We ran PBEsol+DMFT on rhombohedral Cu₂AgMn (No. 166) (under an applied pressure of 10 GPa) and found that its computed electronic band gap is 0.0 eV.
We ran GW (G0W0@r²SCAN) on orthorhombic Ca₃SiO (No. 74) (uniaxial strain ∥ [100]: -1%) and found that its computed electronic band gap is 0.9 eV. In experiments on unstrained Ca3SiO (Imma), the band gap is 0.87 eV (powder, diffuse reflectance).
We ran M06-HF on monoclinic HgCd₃SSe₃ (No. 6) and found that its computed electronic band gap is 6.0 eV.
When Magnéli phase V₉O₁₇ (ε_biax = +1.5% in the (001) plane) is calculated with DFT-PBEsol, the computed electronic band gap is 0.0 eV.
We ran WC on Heusler Co₂MnSi (under biaxial strain of +1.6% in the (001) plane, other dimensions fixed) and found that its computed electronic band gap is 0.0 eV. In experiments on unstrained Co2MnSi (full-Heusler, Fm-3m), the band gap is 0 eV (metallic, no gap).
We ran DFT-r2SCAN on a 2D form of Sn₂SeTe (biaxial in-plane strain ε = +2%) and found that its computed electronic band gap is 1.3 eV.
We ran r²SCAN+rVV10 on monoclinic Ta₂InYO₈ (No. 3) (with the lattice vectors of LaYTa₂O₈) and found that its computed electronic band gap is 3.7 eV.
When monoclinic Bi₄As₄Se₈TeS₃ (No. 6) is calculated with r²SCAN0, the computed electronic band gap is 1.2 eV.
We ran HSE12s on monoclinic NiHf₂Si₂ (No. 12) (ε_biax = -1.2% in the (001) plane) and found that its computed electronic band gap is 0.0 eV.
We ran DFT-HSE06 on GaIn3AlN5 (R3m) (-2.25% uniaxial strain along [11-20]) and found that its computed electronic band gap is 1.1 eV.
We ran HISS+SOC on Hf2Ge (I4/mcm) (-1.6% biaxial strain in the (110) plane) and found that its computed electronic band gap is 0.0 eV. In experiments on unstrained Hf2Ge (I4/mcm), the band gap is 0 eV (metallic, no gap).
We ran DFT-HSE06 on orthorhombic AlScBa₃O₆ (No. 65) and found that its computed electronic band gap is 2.8 eV.
When tetragonal Ga₆PtCa (No. 123) is calculated with DFT-HSE06, the computed electronic band gap is 0.0 eV.
We ran OFR2 on monoclinic Cu₂IrNi₄ (No. 12) and found that its computed electronic band gap is 0.0 eV.
When HfSiO4 (I41/amd) (+1% biaxial strain in the (001) plane) is calculated with DFT-HSE06, the computed electronic band gap is 7.2 eV. Measurements on unstrained HfSiO4 (amorphous) find a band gap of 6.0 eV.
When orthorhombic Si₂CGe (No. 26) (under biaxial strain of -1.5% in the (100) plane, other dimensions fixed) is calculated with DFT-HSE06, the computed electronic band gap is 0.0 eV.
When trigonal AlIn₃P₂Sb₂ (No. 156) (under biaxial strain of +1% in the (101̄0) plane, other dimensions fixed) is calculated with B3PW91 (remark: doubtful), the computed electronic band gap is 0.6 eV.
When tetragonal Mo₂V₅ (No. 139) is calculated with DFT-HSE06, the computed electronic band gap is 0.0 eV.
When tetragonal Y₂SiWO₈ (No. 82) is calculated with MGGAC, the computed electronic band gap is 3.5 eV.
We ran AM05 on orthorhombic Zn₄Pd₃CuBa₂ (No. 21) and found that its computed electronic band gap is 0.0 eV.
When Sn3Pb3Se5Te (P3m1) is calculated with DFT-PBEsol (remark: doubtful: the gap is so narrow that the bands may be crossed or inverted), the computed electronic band gap is 0.1 eV.
We ran mTASK on hexagonal ZnCsP (No. 187) and found that its computed electronic band gap is 2.0 eV.
When ZrGeO4 (P4/nbm) (+2% biaxial strain in the (001) plane) is calculated with GW (G0W0@r²SCAN), the computed electronic band gap is 5.1 eV.
When C16H10ZnN4O2 (P-1) (at 2 GPa) is calculated with r²SCAN+D3(BJ), the computed electronic band gap is 2.5 eV.